Mn2ZrSe4 [P-1]
functional: GGA-PBEsol
computed band gap: 0.00 eV

CMgN<sub>2</sub> (10-10) surface [R-3m, no. 166], slab thickness = 4.7 Å
functional: HISS
remark: doubtful: it includes the strain energy of another functional's geometry
surface energy per unit area: 1.51 J/m2

RhSbS [P213], Cl substituting for S, 12.5% Cl
functional: revTPSS
computed maximum gap around the Fermi energy: 0.694 eV
computed occupied-unoccupied gap: 0.000 eV

Br<sub>18</sub>Mg<sub>3</sub>Mn<sub>2</sub>Sn [P-1, no. 2]
functional: PBEsol+DMFT
largest screened d-shell local moment in the paramagnetic phase: 3.451 μ_B
largest instantaneous d-shell magnetic moment: 3.648 μ_B

Co<sub>2</sub>FeMn [P4/mmm, no. 123]
functional: PET-OMat-S (machine-learned potential)
formation energy from the elements: -0.06 eV atom⁻¹

CdMg<sub>3</sub>S<sub>8</sub>Zn<sub>4</sub> [P3m1, no. 156]
functional: GGA-PBEsol
computed maximum gap around the Fermi energy: 1.709 eV
computed occupied-unoccupied gap: 1.709 eV

Ba3Ag2Sn2 [C2/m], (001) surface, 7.8 Å film
functional: LDA
electron work function: 2.48 eV

2H-VS2 [P63/mmc], sheet, 4 layers
functional: rev-vdW-DF2
cleaving energy: 0.42 J/m2

BrF<sub>4</sub>K [I4/mcm, no. 140], substitutional barium on the potassium site, 1-in-4 replacement
functional: TASK
total spin moment per cell: 1 μ_B
maximum site-projected spin moment: 0.283 μ_B

Ag<sub>5</sub>Y [F-43m, no. 216], substitutional platinum on the silver site (6-fold site), 1-in-20 replacement
functional: r²SCAN
N(E) within ~0.4 eV of E<sub>F</sub>: 0.460 states/eV per atom

NiS<sub>6</sub>Ta<sub>2</sub> [C2/m, no. 12], ultrathin sheet, 1 layer thick
functional: rVV10
electron work function: 5.70 eV

CaIr<sub>2</sub>ScTa [I-4m2, no. 119]
functional: LDA
N(E) within ~0.2 eV of E<sub>F</sub>: 0.719 states/eV per atom

NbPd<sub>2</sub> (100) surface [I4/mmm, no. 139], slab thickness = 10.0 Å
functional: mBEEF
N(E) within ~0.2 eV of E<sub>F</sub>: 1.015 states/eV per atom

ScSe [P63/mmc], neutral Se vacancy (site 2 of 2), 32-atom cell, Sc-rich
functional: HSE
remark: doubtful: it includes the strain energy of another functional's geometry
E<sub>form</sub>: 0.92 eV

CdPPt<sub>5</sub> [P4/mmm, no. 123], neutral phosphorus antisite on the platinum site (11-fold site), supercell size: 28 atoms, reference: pure elements
functional: GGA-PBEsol
E<sub>form</sub>: 0.75 eV

Ba<sub>3</sub>O<sub>6</sub>W [R-3, no. 148]
functional: GGA-PBEsol
average electron effective mass: 1.01 m₀

Ca<sub>2</sub>YZn<sub>3</sub> [P4/mmm, no. 123]
functional: r²SCAN
unit-cell parameter a: 3.609 Å
c lattice constant: 10.93 Å
density ρ: 4.259 g/cm3
average nearest-neighbor distance: 3.108 Å
minimum nearest-neighbour distance: 3.065 Å

ordered Mg<sub>2</sub>Si<sub>0.25</sub>Sn<sub>0.75</sub> [Pm-3m, no. 221]
functional: HISS
computed band gap: 0.50 eV

CdCl<sub>6</sub>IrRb (11-20) surface [P312, no. 149], slab thickness = 9.8 Å
functional: TASK
valence band maximum below the vacuum level: 6.52 eV

Ag<sub>2</sub>GeHgS<sub>4</sub> [I-42m, no. 121], substitutional phosphorus on the sulfur site, 1-in-16 replacement
functional: HSE
computed occupied-unoccupied gap: 0.000 eV

AgCu<sub>2</sub>Ni (100) surface [I4/mmm, no. 139], slab thickness = 7.5 Å
functional: HISS
remark: doubtful
N(E) within ~0.2 eV of E<sub>F</sub>: 0.265 states/eV per atom

AgAlLiScSe<sub>4</sub> [I-4, no. 82]
functional: BEEF-vdW
volume per atom: 26.3 Å³/atom

RuCoNi2 [R-3m], (10-10) surface, 4.4 Å film
functional: optPBE-vdW
remark: doubtful: it includes the strain energy of another functional's geometry
surface energy per unit area: 2.44 J/m2

Ag3AuSe2 [R32]
functional: PET-OMAD-S (machine-learned potential)
volume per atom: 21.3 Å³/atom
lab value: Ag3AuSe2 (I4132): volume = 20.52 Å³/atom (diffraction)